Simulation summary

Compound; Space group; Case; Theory; Result; measured
Si2GeSn; R3m; +2.4% uniaxial strain along [1-100]; GFN1-xTB (tight binding); "E_strained − E_unstrained 3.463 meV per atom; σ (uniaxial, tension positive) 1.808 GPa"; -
rock-salt yttrium arsenide; No. 225; -; r2SCAN; volume 24.7 A^3/atom; volume = 24.21 Å³/atom (diffraction)